Simulation summary

Mg2CoH5 in P4/nmm by r2SCAN → r2SCAN Boltzmann-transport lattice thermal conductivity κ_l along the best-conducting direction at 300 K 9.40 W/(m·K)
Sr2NiSi in P21/m by r²SCAN, from the optical spectrum → conduction-electron plasma energy 1.71 eV
Nd3AgGeSe7 in P63 by r2SCAN (remark: 4f levels left out) → calculated minimum direct band gap 1.77 eV
SrHf(BO3)2 in R-3 by HSE06 → largest principal value of the lattice thermal conductivity tensor at 300 K (HSE06, phonon BTE) 5.65 W/(m·K)
YSc2Zn in Pnma by r2SCAN (remark: the magnetic order is undecided) → largest local moment 0.17 Bohr magnetons, J_s 0.09 T, Fermi-level spin polarization magnitude 3 %
Sc2MoO6 in P321 by an optimally tuned hybrid (PBE-based, with a spin-orbit correction) → calculated band gap indirectness (E_dir − E_g) from the optimally tuned hybrid 0.12 eV
Cr2Pt2AlGe in P-6m2 by r2SCAN → largest local moment 3.40 Bohr magnetons, J_s 0.00 T, Fermi-level spin polarization magnitude 0.00 %, energy of the lowest non-ferromagnetic order relative to the ferromagnetic state -208 meV per magnetic atom
Sr2Au3Bi in P21/m, (101) surface by PBEsol → surface energy γ 0.58 J m-2
Ag3SbSe4 in Pmn21 by r2SCAN → electron-phonon coupling strength calculated with r2SCAN at a hole concentration of 0.1 per atom 0.51, r2SCAN logarithmically averaged phonon energy ħω_log at a doping of 0.1 holes per atom 5.8 meV, anisotropic T_c at a doping of 0.1 holes per atom (r2SCAN) 0.8 K, SC transition temperature (r2SCAN, hole-doped, 0.1 h⁺/atom) 0.8 K
CdZn2O3 in Cmc21 by r2SCAN → bulk modulus K 135 GPa
Pt5ZnAl2 in Cmmm by r2SCAN → theoretical density 15.61 g/cc, decomposition energy ΔE_d (compound minus competing phases) 3 meV per atom, electronic DOS g(E_F) 0.15 per eV per atom
HfTi2P in Cmcm by r2SCAN → ρ_ph(300 K) along the best-conducting direction (r2SCAN) 25.66 μΩ cm
Ce3VO6 in R-3 by r2SCAN → bulk modulus K 116 GPa
DyMgPd in P-62m by r2SCAN → atomic volume 21.4 A^3/atom
Ti5Si2N3(01-18) slab in R-3m by r2SCAN → workfunction 3.44 eV
CuMgO2 in Cmme by r²SCAN+U → largest local moment 0.62 Bohr magnetons, J_s 0.00 T, energy of the lowest non-ferromagnetic order relative to the ferromagnetic state -101 meV per magnetic atom
α-Al2O3 in R-3c by r²SCAN, quasi-harmonic to first order → r²SCAN orientation-averaged coefficient of linear thermal expansion at 300 K 5.6 ppm/°C, average linear thermal expansion coefficient from 300 to 1000 K calculated with r2SCAN 7.7 ppm/°C, thermodynamic Gruneisen parameter γ_th at T = 300 K from the r2SCAN meta-GGA 1.36, isochoric temperature derivative of pressure at 300 K from r2SCAN 4.18 MPa/K; vs observed: linear thermal expansion coefficient = 7.5 10⁻⁶/K (sapphire), Grüneisen parameter = 1.27 (α-Al2O3, 298 K)
ilmenite FeTiO3 in R-3 by r2SCAN → E_f -2.54 eV/atom; vs observed: formation enthalpy = -1246.4 kJ/mol (298 K)
YScV2O8 in I-4m2 by r²SCAN+U → four-phonon contribution to the total scattering rate of heat-carrying phonons at 300 K (BTE, r2SCAN+U) 16.0 %
Cs2Zn3SnP4 in C222 by r²SCAN+rVV10 → E_f -0.43 eV/atom
NbSe5(010) slab in Cmcm by r²SCAN+rVV10 → workfunction 4.44 eV
Li2Sn2S3 in C2/m by HSE06 → calculated energy band gap 0.71 eV
ordered AgAlSe0.5S1.5 in C2 by HSE06 → ω_max(Γ) in HSE06 without LO-TO splitting 437 1/cm, absolute Raman efficiency of the dominant line in the 150 to 450 cm⁻¹ window at the HSE06 level 368.2 10⁻⁹ per cm and steradian, total Raman scattering efficiency in the 150–450 cm⁻¹ range (HSE06, LO modes excluded) 620.8 10⁻⁹ per cm and steradian, Raman area ratio A_peak/A_total (strongest peak within 150–450 cm⁻¹ over full spectrum, HSE06) 43 %, position of the strongest Raman peak between 150 and 450 cm⁻¹ (HSE06) 270 1/cm
Nb2Se in C2/m by r2SCAN → plasma energy ħω_p (r2SCAN) 2.45 eV, line resistivity at 8 nm linewidth and 300 K (square cross-section, r2SCAN) 110.2 μΩ cm, phonon-limited resistivity at 77 K from the Ziman formula (r2SCAN) 16.43 μΩ cm, electron momentum relaxation time at 300 K (Drude model) 7.38 fs, temperature coefficient of resistivity (TCR) due to electron-phonon scattering at 300 K, calculated with r2SCAN 0.364 % per K, ρ_max/ρ_min over crystal directions in r2SCAN 1.58
AgZn6Ga6 in Immm by r2SCAN → atomic volume 16.7 A^3/atom
famatinite Cu3SbS4 by r2SCAN → magnetic moment 0.00 μB per atom
CuGeON in Pmc21 by Boltzmann equation in the hybrid HSE06 → relative coherence contribution to the lattice thermal conductivity at 300 K (BTE, HSE06) 0.47 %, max/min LTC anisotropy at 300 K (DFT-HSE06 + BTE) 1.32, smallest eigenvalue of κ_lat (HSE06, phonon BTE, T = 300 K) 24.41 W/(m·K), phonon ⟨Γ/ω⟩ at 300 K (HSE06, BTE) 0.89 %, orientation-averaged phonon thermal conductivity at 300 K calculated with the HSE06 hybrid functional 28.2 W/(m·K)
ordered Sn0.25Ge0.75Te in R3m by r²SCAN+rVV10 → magnetic moment 0.00 μB per atom
TiGeO4 in Cmmm by G₀W₀@r²SCAN → calculated G0W0 direct quasiparticle gap 3.21 eV
K2SiAs2 in Ibam by r2SCAN → atomic volume 29.6 A^3/atom
Sc8C2N3 in C2/m by r2SCAN → theoretical density 3.66 g/cc, decomposition energy ΔE_d (compound minus competing phases) 153 meV per atom, atomisation energy per atom 5.89 eV/atom, electronic DOS g(E_F) 0.42 per eV per atom
L21 Co2TiSn by r²SCAN+rVV10 → E_f -0.40 eV/atom; vs observed: formation enthalpy = -154 kJ/mol (powder, 298 K, high-temperature direct synthesis calorimetry)